Calculated properties

compound & symmetry & system & theory & remark & result & lab value \\
\hline
YIr2Si2 & I4/mmm & substitutional Sn impurity at the Si site, 1-in-10 replacement & DFT-PBEsol & doubtful: it includes the strain energy of another functional's geometry & energy of substitution 2.00 eV & - \\
Pb3Se2Te & P2_1/m & (010) surface, t_film = 8.8 Å & DFT-PBE & - & calculated Eg 1.02 eV & - \\
NbMoN2 & P6_3/mmc & - & MACE-MPA-0 (machine-learned potential) & - & bulk modulus B 395 GPa & - \\
TiWPd2Si4 & P4/mmm & Cu substituting for Pd (14-fold site), 1 in 8 & PET-OMAD-S (machine-learned potential) & - & energy of substitution 0.98 eV & - \\
BiSbTe3 & R-3m & two-dimensional (2D) nanosheet, 2L & PBE+D3(BJ) & - & EA 4.33 eV & - \\
marcasite-type RuTe2 & Pnnm & (010) surface, 12.8 Å film & DFT-PBEsol & - & work function 4.67 eV & - \\
Li2AuGe & F-43m & substitutional Ag impurity at the Au site, 1-in-8 replacement & revTPSS & - & electronic density of states near the Fermi level (within about 0.4 eV) 0.243 states/eV per atom & - \\
Ta2NbSi6 & C222 & neutral Si on the Ta site, calculated in a cell of 36 atoms & AM05 & - & electronic density of states near the Fermi level (within about 0.4 eV) 0.319 states/eV per atom & - \\
ordered Sn0.5Ge0.5Se & Pmc2_1 & two-dimensional (2D) nanosheet, 2L & rev-vdW-DF2 & - & avg. NN distance rNN 2.634 Å; thickness excluding van der Waals radii 8.454 Å; mean interlayer spacing ⟨d⟩ 5.612 Å & - \\
ordered Sc0.5In0.5N & R-3m & (11-20) surface, t_film = 9.9 Å & DFT-PBE & - & specific surface energy 1.90 J/m2 & - \\
α-quartz SiO2 & P3_221 & (0001) surface, t_film = 16.3 Å & PBE+D3(BJ) & - & calculated Eg 3.86 eV & bulk SiO2 (α-quartz, P3121): band gap 8.9 eV \\
Sr2MgMoO6 & I4/m & - & DFT-HSE06 & - & calculated Eg 3.57 eV & band gap 2.7 eV (powder, diffuse reflectance) \\